First-principles data

crystal	space group	method	result	experiment
KPbNiF6	P312	HSE	largest absolute integrated magnetization in any Ni atomic sphere 1.79 μB; largest absolute integrated magnetization in any Pb atomic sphere 0.19 μB; largest absolute integrated magnetization in any F atomic sphere 0.13 μB	-
Na6CoF8	Fm-3m	HSE	largest absolute integrated magnetization in any Co atomic sphere 2.65 μB	-
Rb2KUF6	P21/c	HSE	largest absolute integrated magnetization in any U atomic sphere 2.48 μB	-
NaFe2F6	P42nm	HSE	largest absolute integrated magnetization in any Fe atomic sphere 4.12 μB	-
NH4MnF3	Pnma	HSE	largest absolute integrated magnetization in any Mn atomic sphere 4.27 μB	-
Ba3Ce2(CO3)5F2	C2/m	HSE	largest absolute integrated magnetization in any Ce atomic sphere 0.95 μB	-
C12H8CuN4O2	P-1	HSE	largest absolute integrated magnetization in any Cu atomic sphere 0.72 μB	-
Na2Mg2IO6	C2/m	HSE	largest absolute integrated magnetization in any O atomic sphere 0.14 μB; largest absolute integrated magnetization in any I atomic sphere 0.11 μB	-
Co3Fe4(PO4)6	P-1	HSE	largest absolute integrated magnetization in any Fe atomic sphere 4.01 μB; largest absolute integrated magnetization in any Co atomic sphere 2.65 μB; largest absolute integrated magnetization in any O atomic sphere 0.12 μB	-
HgRuF5	C2/c	HSE	largest absolute integrated magnetization in any Ru atomic sphere 0.64 μB	-
MnSO4	Pnma	HSE	largest absolute integrated magnetization in any Mn atomic sphere 4.23 μB	MnSO4 (Cmcm): ordered moment 4.8 μB (for Mn, 4.2 K, neutron powder diffraction)
TlAg2CaCl8	P2/m	HSE	largest absolute integrated magnetization in any Ag atomic sphere 0.21 μB; largest absolute integrated magnetization in any Cl atomic sphere 0.13 μB	-
C12H16Br2CuN8	C2/c	HSE	largest absolute integrated magnetization in any Cu atomic sphere 0.72 μB	-
SrCaMnO4	I4mm	HSE	largest absolute integrated magnetization in any Mn atomic sphere 2.55 μB	-
C8H4Cl12CuN6	P-1	HSE	largest absolute integrated magnetization in any Cu atomic sphere 0.70 μB	-
Mo2O2(PO4)(P2O7)	C2/c	HSE	largest absolute integrated magnetization in any Mo atomic sphere 0.23 μB	-
CaFeCmHfO6	F-43m	HSE	largest absolute local magnetic moment on Cm (within atomic spheres) 6.79 μB; largest absolute integrated magnetization in any Fe atomic sphere 4.02 μB	-
CaPaMo2O8	I-4	HSE	largest absolute integrated magnetization in any Mo atomic sphere 1.00 μB; largest absolute integrated magnetization in any Pa atomic sphere 0.11 μB	-
CdIr2O6	P-31m	HSE	largest absolute integrated magnetization in any Ir atomic sphere 0.81 μB; largest absolute integrated magnetization in any O atomic sphere 0.26 μB	-
Mg2SnVO6	P1	HSE	largest absolute integrated magnetization in any V atomic sphere 0.77 μB	-
vanadium fluorophosphate (V(PO4)F)	C2/c	HSE	largest absolute integrated magnetization in any V atomic sphere 0.80 μB	-
Sr2MnGaO5	Fmmm	HSE	largest absolute integrated magnetization in any Mn atomic sphere 3.24 μB	Sr2MnGaO5 (Ima2): ordered moment 3.16 μB (for Mn, neutron powder diffraction)
Fe2GeO5	P-1	HSE	largest absolute integrated magnetization in any Fe atomic sphere 4.05 μB; largest absolute integrated magnetization in any O atomic sphere 0.16 μB	-
Ba2V2O5	P4/mmm	HSE	largest absolute integrated magnetization in any V atomic sphere 1.47 μB	-